Calculations on Cs2AlCl5 in I4mm, no. 107 with DFT (PBEsol) yield a volume of 33.2 Å³/atom.
With MACE-MPA-0 (machine-learned potential), we obtain for LaGdLu2Co4Si4 in Imm2, no. 44 a volume of 17.8 Å³/atom.
With rev-vdW-DF2, we obtain for RuRh2Ag in P4/mmm, no. 123 a volume of 14.5 Å³/atom.
Calculations on InAlS2 in C2/m, no. 12 with DFT (PBEsol) yield a volume of 24.7 Å³/atom.
With r2SCAN+rVV10, we obtain for L12 TiIr3 in Pm-3m a volume of 14.3 Å³/atom. In experiments on it, the volume is 14.21 Å³/atom (diffraction).
With GFN1-xTB (tight binding), we obtain for Ti4TaV3C4 in R3m, no. 160 a volume of 10.6 Å³/atom.
Calculations on germanium disulfide (GeS2) in I-42d, no. 122 with TM yield a volume of 22.9 Å³/atom. Measurements on it find a volume of 22.88 Å³/atom (diffraction).
Calculations on GdNiAs in P63/mmc, no. 194 with r2SCAN meta-GGA yield a volume of 18.6 Å³/atom.
Calculations on Bi2TlO4F in C2/m, no. 12 with SevenNet-l3i5 (machine-learned potential) yield a volume of 15.0 Å³/atom.
With DFT (PBEsol), we obtain for Al3BP4 in P63mc, no. 186 a volume of 18.0 Å³/atom.
With mBEEF, we obtain for Hf2ZrTaN4 in P3m1, no. 156 a volume of 11.2 Å³/atom.
Calculations on MgZnSi2P4 in Cm, no. 8 with PET-OMAD-S+D3(BJ) (machine-learned potential) yield a volume of 19.2 Å³/atom.
With revPBE0, we obtain for RbLi2As in Fm-3m a volume of 22.2 Å³/atom.
Calculations on Pb2C in I-4m2, no. 119 with optB88-vdW yield a volume of 25.9 Å³/atom.
Calculations on Cs3RbNa2P2 in P3m1, no. 156 with SG4 yield a volume of 37.2 Å³/atom.
With DFT (PBEsol), we obtain for CsKGe2F6 in Pm, no. 6 a volume of 20.2 Å³/atom.
Calculations on RhCuAl2 in P63mc, no. 186 with r2SCAN meta-GGA yield a volume of 14.3 Å³/atom.
Calculations on Si5C3Ge2 in I-4m2, no. 119 (ε_biax = -0.8% in the (001) plane) with HISS yield a volume of 13.6 Å³/atom.
With r2SCAN+SOC, we obtain for Nb6C3N2 in C2/m, no. 12 a volume of 12.0 Å³/atom.
Calculations on ZnIn2S2Se2 in P1, no. 1 (at 2 GPa) with PBEsol+D3 yield a volume of 22.9 Å³/atom.
Calculations on Cd2ZnO3 in Cc, no. 9 with r2SCAN meta-GGA yield a volume of 14.6 Å³/atom.
Calculations on YCoSi in P4/nmm, no. 129 with mBEEF yield a volume of 17.4 Å³/atom.
With PET-MAD-S 1.6 (machine-learned potential), we obtain for SrMgSF2 in P4mm, no. 99 a volume of 17.3 Å³/atom.
With r2SCAN meta-GGA, we obtain for Nb5Cr in Cmmm a volume of 17.0 Å³/atom.